Simulation summary

[DFT (PBE)] PdCoFe₂ [P4/mmm]: cell length a = 2.750 Å, unit-cell parameter c = 6.755 Å, calculated density = 9.006 g/cm^3, avg. NN distance rNN = 2.522 Å, shortest interatomic distance d_min = 2.465 Å
[DFT (r2SCAN)] alpha-AlTi₃C₂: cell length a = 3.069 Å, unit-cell parameter c = 18.63 Å; vs expt.: a = 3.079, c = 18.589 Å (polycrystal, Rietveld refinement)
[PBE+D3(BJ)] 2H-WS₂ [P6₃/mmc], substitutional Mo impurity at the W site, +2.4% biaxial strain in the (0001) plane, 1/8 doping: cell length a = 3.229 Å, unit-cell parameter c = 12.02 Å, mean distance between the dopant and its 6 nearest neighbours = 2.424 Å, per-atom volume change ΔV/V0 = -0.083 %
[DFT (PBEsol)] ZnNi₄La [P6̄m2]: cell length a = 5.036 Å, unit-cell parameter c = 3.891 Å, calculated density = 8.531 g/cm^3, avg. NN distance rNN = 2.502 Å, average distance from Ni to its 6 nearest neighbors = 2.437 Å
[DFT (PBE)] baddeleyite-type TaNO: cell length a = 5.008 Å, cell parameter along the b axis = 5.066 Å, unit-cell parameter c = 5.226 Å; vs expt.: a = 4.967, b = 5.035, c = 5.183 Å (baddeleyite (monoclinic), 300 K, powder XRD, on the paper's own axes)
[PBE+D3(BJ)] In₂SeS [R3m], substitutional Te impurity at the Se site, 1 of 7 replaced: cell length a = 3.976 Å, unit-cell parameter c = 24.84 Å, mean distance between the dopant and its 3 nearest neighbours = 2.805 Å, per-atom volume change ΔV/V0 = 1.740 %
[DFT (PBE)] CdS [I4̄m2], substitutional Li impurity at the Cd site, +2% biaxial strain in the (001) plane, 1/16 doping: cell length a = 4.275 Å, unit-cell parameter c = 5.683 Å, mean distance between the dopant and its 4 nearest neighbours = 2.484 Å, per-atom volume change ΔV/V0 = -1.267 %
[DFT (PBEsol)] β-Ge₃N₄ [P6₃/m], substitutional O impurity at the N site (site 1 of 2), 1 of 16 replaced: cell length a = 8.085 Å, unit-cell parameter c = 3.107 Å, mean distance between the dopant and its 3 nearest neighbours = 1.917 Å, per-atom volume change ΔV/V0 = 1.737 %
[rev-vdW-DF2] GeSb₂S₄ [R3m], substitutional Sn impurity at the Sb site (site 1 of 2), 1 of 8 replaced: cell length a = 3.847 Å, unit-cell parameter c = 37.77 Å, mean distance between the dopant and its 6 nearest neighbours = 2.839 Å, per-atom volume change ΔV/V0 = -0.628 %
[DFT (r2SCAN)] AlInScN₃ [P3̄m1]: cell length a = 3.120 Å, unit-cell parameter c = 15.35 Å
[DFT (r2SCAN)] Zr₂CoNaF₁₁ [C2/m], substitutional O impurity at the F site (site 5 of 5), O doping level: 9.09%: cell length a = 9.029 Å, cell parameter along the b axis = 6.806 Å, unit-cell parameter c = 7.494 Å, mean distance between the dopant and its 2 nearest neighbours = 1.939 Å, per-atom volume change ΔV/V0 = -3.133 %
[DFT (PBEsol)] V₃TiO₈ [Cmmm]: cell length a = 6.420 Å, cell parameter along the b axis = 6.454 Å, unit-cell parameter c = 5.687 Å
[DFT (PBEsol)] δ-MoN [P6₃mc]: cell length a = 5.682 Å, unit-cell parameter c = 5.631 Å; vs expt.: a = 5.725, c = 5.608 Å (hexagonal, superstructure cell with doubled axes)
[DFT (PBEsol)] ZrSi2 [Cmcm]: cell length a = 3.674 Å, cell parameter along the b axis = 14.55 Å, unit-cell parameter c = 3.662 Å, calculated density = 5.000 g/cm^3, avg. NN distance rNN = 2.568 Å, shortest interatomic distance d_min = 2.414 Å; vs expt.: a = 3.72, b = 14.76, c = 3.67 Å (diffraction, on the paper's own axes), density = 4.878 g/cm³ (C49, X-ray)
[DFT (PBEsol)] stannite HgCu₂GeS₄ [I4̄2m], biaxially strained by +1.5% in the (001) plane: cell length a = 5.539 Å, unit-cell parameter c = 10.25 Å; vs expt.: unstrained HgCu2GeS4 (stannite, I-42m): a = 5.487, c = 10.543 Å (300 K)
[DFT (PBE)] GaAl3P2Sb2 [R3m], Te substituting for P (next to 1 Al and 3 Ga), 25% Te: cell length a = 4.217 Å, unit-cell parameter c = 42.05 Å, mean distance between the dopant and its 4 nearest neighbours = 2.765 Å, per-atom volume change ΔV/V0 = 6.383 %